First-principles data

Formula  Symmetry  Case  observed  Functional  Remark  Result
Bi3SbO7  P-1, #2  Cr substituting for Sb (Cr(Sb)), site 1a at 0 0 0  -  r²SCAN with HSE06 band edges  -  zero-phonon line for electron capture in charge state -1 1.81 eV; reorganization energy for electron capture by the q = -1 defect 0.85 eV; mean phonon energy E_ph for capture of an electron by the -1 charge state 69 meV; lower bound on the electron–phonon coupling strength (Huang–Rhys S) for electron capture at defect charge -1 12.3; classical barrier for nonradiative electron capture in the -1 charge state 0.27 eV; peak photon energy emitted if electron capture by the -1 charge state is radiative 0.96 eV
Fe2BaCl8  C2/c, #15  -  -  r²SCAN+U+rVV10  -  energy of exfoliation 8.0 meV/Å²; energy per atom required to isolate a layer from the bulk 34 meV/atom; monolayer ionization energy 8.33 eV; monolayer electron affinity 5.43 eV; layer thickness between outermost atomic planes 5.23 Å
Ni2Si(P2O7)2  C2/c  -  volume 11.64 Å³/atom (295 K, diffraction)  r²SCAN+U  -  average volume per atom 11.8 Å3/atom
InZn2AgS4  I-42m, #121  H interstitial (H(i)), in the growth that favours it most  -  r²SCAN with HSE06 band edges  -  defect formation energy of the +1 charge state for E_F at the valence band edge 0.23 eV; defect formation energy of the -1 charge state for E_F at the valence band edge 3.97 eV
SrSi7N10  Pc, #7  vacancy on the Si sublattice (V(Si)), site 2a at 0.84 0.4 0.59  -  r²SCAN with HSE06 band edges  -  zero-phonon line for electron capture in charge state -3 2.00 eV; reorganization energy for electron capture by the q = -3 defect 0.84 eV; mean phonon energy E_ph for capture of an electron by the -3 charge state 74 meV; classical barrier for nonradiative electron capture in the -3 charge state 0.40 eV; peak photon energy emitted if electron capture by the -3 charge state is radiative 1.16 eV; 300 K emission peak width (FWHM) for capture of a CBM electron by the -3 charge state 0.62 eV
Bi4Ti3O12  Pc  V on Ti's site, site 2a at 0.58 0.25 0.36  -  hybrid DFT (HSE06)  -  trap level E_t − E_v (+/0) 1.76 eV; trap depth E_c − E_t (+/0) 2.07 eV; trap level E_t − E_v (0/-) 2.64 eV; trap depth E_c − E_t (0/-) 1.19 eV; trap level E_t − E_v (-/2-) 3.57 eV; trap depth E_c − E_t (-/2-) 0.26 eV
(001) NiCaP2O7 surface  P-1, #2  outermost layer half a plane of O, subsurface half a plane of O and Ca  -  r²SCAN+U  -  occupied surface-state level above the bulk VBM 0.78 eV; mean of the two principal surface stresses (tension positive) 0.9 N/m
(0001) SnZr2C MAX phase surface  P6_3/mmc, #194  outermost layer Sn, subsurface Zr  -  DFT (r2SCAN)  -  vacuum work function 5.15 eV
(210) Ti4CN3 surface  Pm-3m, #221  outermost layer Ti2CN, subsurface Ti2N2 and, on the other side, outermost layer Ti2N2, subsurface Ti2CN  -  DFT (r2SCAN)  -  average surface formation energy 2.39 J m⁻²; isotropic part of the mean tensile surface stress 1.5 N/m
Ta2Ca4O9  P2_1/c, #14  Ti substituting for Ta (Ti(Ta)), site 4e at 0.33 0.51 0.16, in the growth that favours it most  -  r²SCAN with HSE06 band edges  -  ΔH_f (E_F = E_VBM + E_g/2) -0.02 eV
Ga2Cu2Se3S  C2, #5  vacancy on the Ga sublattice (V(Ga))  -  r²SCAN with HSE06 band edges  further charges may be stable  trap level E_t − E_v (-/2-) 0.39 eV; trap depth E_c − E_t (-/2-) 1.15 eV; trap level E_t − E_v (2-/3-) 0.75 eV; trap depth E_c − E_t (2-/3-) 0.79 eV
InGaZnO4  P2/m  vacancy of Zn next to a vacancy of Zn, an ordered alloy  -  hybrid DFT (HSE06)  v_Zn–v_Zn can rearrange into a lower defect; the host may rearrange around v_Zn(+1); a lower state of v_Zn(+1) may be missing  binding energy E_b (V(Zn)[2-] + V(Zn)[+] ⇌ (V(Zn)–V(Zn))[-], energy cost of separating the pair) 1.44 eV
Bi4Ni2Mg  Cmcm, #63  -  -  r²SCAN+rVV10  -  interlayer spacing in the crystal 6.33 Å; shortest interatomic distance between layers 3.42 Å
Nb6LiCl19  Pmma, #51  vacancy on the Nb sublattice (V(Nb)), site 4j at 0.19 0.5 0.28, in the growth that favours it most  -  r²SCAN+rVV10 with HSE06 band edges  further charges may be stable  ΔH_f (E_F = E_VBM + E_g/2) 0.77 eV
La4MnSe7  Cm  (010) surface, ending in La4MnSe7 over La4MnSe7, from the bulk band edges  -  r²SCAN+rVV10  -  VBM depth below vacuum 5.30 eV
GeSb2Te4  R-3m, #166  -  -  r²SCAN+rVV10  -  energy of exfoliation 19.9 meV/Å²; energy per atom required to isolate a layer from the bulk 45 meV/atom; monolayer ionization energy 4.99 eV